C₂SiTa in P3m1, #156 was studied in GGA-PBE, where its N(E) within ~0.2 eV of E_F equals 0.482 states/eV per atom and its mean Fermi velocity ⟨v_F⟩ equals 3.322 10⁵ m/s. Within GGA-PBEsol, RbW3 in Fm-3m is found to have a Voigt–Reuss–Hill shear modulus of 49.16 GPa, a Hill-averaged Young's modulus of 134.5 GPa, a frequency of the highest optical mode at Γ in the computed cell of 161.0 cm^-1, a Poisson's ratio (Hill) of 0.368, an isotropic aggregate V_P of 3.977 km s⁻¹ and a polycrystalline transverse sound velocity of 1.818 km s⁻¹. Within r²SCAN, rock-salt titanium carbide is found to have an atomic volume of 10 Å3/atom. In the lab, TiC (Fm-3m) shows a volume of 10.13 Å³/atom (diffraction). epsilon-titanium hydride in I4/mmm, #139 was studied in LAK (remark: doubtful), where its mean Fermi velocity ⟨v_F⟩ equals 2.496 10⁵ m/s.